DFT results

- TiFeO3 in P-1, No. 2: r2SCAN+U formation energy per atom -2.59 eV/atom [measured: TiFeO3 (ilmenite, R-3): formation enthalpy -1232 kJ/mol (298 K)]
- SrMg(CO3)2 in R-3: r²SCAN shear elastic modulus 38 GPa, Young modulus 100 GPa
- Sr2P2Se6 in P21/c, No. 14: G₀W₀@r2SCAN minimum over k of Ec(k) − Ev(k) in r2SCAN-based G0W0 3.85 eV, Eg,dir − Eg (G0W0 on r2SCAN) 0.00 eV
- sphalerite (ZnS): r²SCAN calculated energy band gap 2.70 eV [measured: band gap 3.8 eV (zincblende, direct)]
- IrCaF6 in R-3, No. 148: r2SCAN+rVV10 bulk modulus 27 GPa
- CaSbF5 in Pbcm, No. 57: diffusion Monte Carlo on cohesion (with LDA's fixed nodes) DMC atomization energy per atom 4.49 eV/atom
- IrBa2O5 in Pnma, No. 62: r2SCAN+rVV10 V/N 14.8 Å3/atom
- WMn3O6 in R-3, No. 148: r2SCAN+U+rVV10 bulk modulus 140 GPa
- Ti3MgN4(201) surface in Cmmm, No. 65: r²SCAN surface formation energy 1.40 J m-2
- SnNi2Lu6 in Immm, No. 71: r²SCAN V/N 23.5 Å3/atom [measured: volume 22.88 Å³/atom (diffraction)]
- BiAlS2 in P21: r²SCAN net magnetic moment μ 0.00 μ_B/atom
- BaFe2O4 in Cmc21: PBEsol+DMFT at 600 K share of the density of states projected onto magnetic ions at the poorer edge of that gap 40 %
- CoLaAs2 in P4/nmm, No. 129: r²SCAN maximum local magnetic moment 1.11 Bohr magnetons, μ_0M_s 0.00 T, spin polarization ratio at the Fermi energy (absolute value) 0.00 %, energy gain of the FM state over the most stable alternative spin configuration -11 meV per magnetic atom
- Cu2MgSiS4 in I-42m: r2SCAN+rVV10 net magnetic moment μ 0.00 μ_B/atom
- GaZn2CuTe4 in I-42m, No. 121: HSE calculated energy band gap 1.70 eV
- AlMnY in Imma, No. 74: PBEsol+DMFT at 600 K with a fixed double counting smaller of the magnetic-ion shares of the valence and conduction band edge states in DMFT, taken as 0 when no gap exists or a wide band sets it 0.00 %, DMFT average long-lived local moment per Mn atom 3.24 Bohr magnetons
- TaZrP(102) surface in Pnma, No. 62: r2SCAN+rVV10 surface formation energy 2.60 J m-2
- Co7Fe3(510) surface in C2/m, No. 12: r²SCAN surface formation energy 2.52 J m-2
- Cs2LiBiF6 in Fm-3m: r²SCAN formation energy per atom -2.86 eV/atom
- AlZn2Ta in P4/mmm, No. 123: r²SCAN V/N 14.9 Å3/atom
- RuScSi in P-62m, No. 189: r²SCAN shear elastic modulus 108 GPa, Young modulus 268 GPa
- V2OF5 in P1, No. 1: r2SCAN+U net magnetic moment μ 0.38 μ_B/atom
- Bi2K2O5 in Ima2, No. 46: r2SCAN+rVV10 V/N 16.9 Å3/atom
- olivine-type ScLiSiO4: r²SCAN formation energy per atom -3.23 eV/atom
- MnTi2O5 in Cmcm: HSE HSE06 Young's modulus 182 GPa, shear elastic modulus 68.2 GPa, bulk modulus calculated with the HSE06 hybrid functional 183 GPa
- Sc3P2 in Pnma, No. 62, nonmagnetic calculation: r²SCAN V/N 19.0 Å3/atom
- Os2Ge3 in P-4c2: G₀W₀@r2SCAN minimum over k of Ec(k) − Ev(k) in r2SCAN-based G0W0 1.19 eV, Eg,dir − Eg (G0W0 on r2SCAN) 0.00 eV
- CoK3I5 in Pnma, No. 62: r2SCAN+U+rVV10 net magnetic moment μ 0.00 μ_B/atom
- SnGaV4C2 in P-6m2, No. 187: r²SCAN bulk modulus 165 GPa
- CdMnTe2 in R3m: r2SCANh V/N 33.5 Å3/atom
- La2NiGa in P21/m: r2SCAN+rVV10 shear elastic modulus 18 GPa, Young modulus 49 GPa
- BaMg2N2 in P-3m1: r2SCAN+rVV10 ρ 4.56 g/cm3, formation energy with respect to competing phases 57 meV/atom, atomisation energy per atom 3.89 eV/atom